K2ZnCl4 (Pnma): calculated and measured properties

Volume
- calculated, r²SCAN+rVV10: 27.43 Å³/atom
- lab: 27.97 Å³/atom (diffraction)